DFT results

In the lab, ZnTe (P63mc) shows a band gap of 2.3 eV (nanostructure, micro-photoluminescence of single nanowires at room temperature). At the LDA level, wurtzite ZnTe (+3.38% [1-100]/[11-20] shear strain) shows a calculated energy band gap of 0.95 eV.